| crystal | symmetry | case | functional | remark | result | observed |
|---|---|---|---|---|---|---|
| trigonal NaBa₂Ta₃O₉ | P-3m1, trigonal | neutral tantalum vacancy (VTa) (site 1 of 2), simulation box of 30 atoms | r²SCAN | - | average displacement of first-nearest-neighbor atoms away from the defect site 0.163 Å; largest host-atom relaxation distance 0.674 Å | - |
| scheelite-type ScVO₄ | - | platinum substitutional on vanadium (Pt_V), substituted fraction x = 1/4 | optB88-vdW | - | total spin magnetic moment of the cell 0.999 μ_B; largest atomic spin magnetic moment 0.365 μ_B | - |
| trigonal HfSn₂S₆ | P-3m1, trigonal | neutral lithium interstitial defect (Liᵢ), 36 atoms per supercell, pure elements as reference | LDA | doubtful: it includes the strain energy of another functional's geometry | energy of formation -2.01 eV | - |
| rhombohedral Sc₃InO₆ | R-3, rhombohedral | yttrium substitutional on scandium (YSc) (site 1 of 2), substituted fraction x = 1/12 | PBEsol | - | substitution energy E_sub 0.29 eV | - |
| TiPt₂ | - | (010)-oriented film, thickness ≈ 8 Å, Ni substituted for the outermost Pt | PBEsol | - | electronic density of states near the Fermi level (within about 0.2 eV) 1.204 states/eV per atom; spin polarization P close to the Fermi level 8.89 %; largest atomic spin magnetic moment 0.543 μ_B | - |
| rhombohedral TiCo₂Al₂ | R3m, rhombohedral | gallium substitutional on cobalt (GaCo) (next to 6 Al and 6 Co), substituted fraction x = 1/14 | PET-OMat-S (machine-learned potential) | - | substitution energy E_sub 0.43 eV | - |
| rhombohedral SrCdAsI | R-3m, rhombohedral | two-dimensional (2D) nanosheet, 1-layer | r²SCAN | - | calculated direct gap E_g,dir 1.072 eV | - |
| Be2SnSiP4 | I-4 | - | PBEsol | - | ΔH_f -0.30 eV atom⁻¹ | - |
| monoclinic Co₅Ga₃Sn₂ | P2₁/m, monoclinic | neutral interstitial tin (Snᵢ), 40 atoms per supercell, pure elements as reference | r²SCAN+rVV10 | doubtful: a label or description may not fit the structure that was computed | energy of formation 1.56 eV | - |
| tetragonal MnGe₄Se₅(110) surface | I4, tetragonal | 12.3 Å thin film | LDA | - | calculated band-gap energy 0.35 eV | - |
| cubic Mo₃Co | Pm-3n, cubic | - | MS1 | - | electronic density of states near the Fermi level (within about 0.4 eV) 0.864 states/eV per atom; spin polarization P close to the Fermi level -17.36 %; largest atomic spin magnetic moment 1.459 μ_B | - |
| orthorhombic Cs₂MnSnTe₄ | Fddd, orthorhombic | - | PBEsol | - | unit-cell parameter a 6.611 Å; b-axis lattice constant 15.08 Å; c-axis length 25.35 Å; crystal density 4.993 g cm⁻³; mean distance to the closest neighbouring atom 3.015 Å; shortest interatomic contact 2.726 Å | a = 6.819, b = 15.063, c = 25.967 Å (diffraction, on the paper's own axes) |
| tetragonal CsKPdH₄ | I-4m2, tetragonal | - | PBEsol0 | - | calculated widest band gap in the vicinity of the Fermi level 4.351 eV; calculated gap between the highest occupied and lowest unoccupied levels 4.351 eV | - |
| monoclinic MgZnBi | C2/m, monoclinic | two-dimensional (2D) nanosheet, 3L | HSE06+D3(BJ) | - | electronic density of states near the Fermi level (within about 0.2 eV) 0.154 states/eV per atom | - |
| rhombohedral BaAg₂Al(10-10) surface | R-3m, rhombohedral | 7.9 Å thin film | r²SCAN+D3(BJ) | - | work function φ 3.45 eV | - |
| rhombohedral ordered Hg₀.₅Cd₀.₅S₀.₅Te₀.₅ | R3m, rhombohedral | neutral cadmium on the mercury site (CdHg), 28 atoms per supercell, pure elements as reference | AM05 | doubtful: it includes the strain energy of another functional's geometry | energy of formation -0.73 eV | - |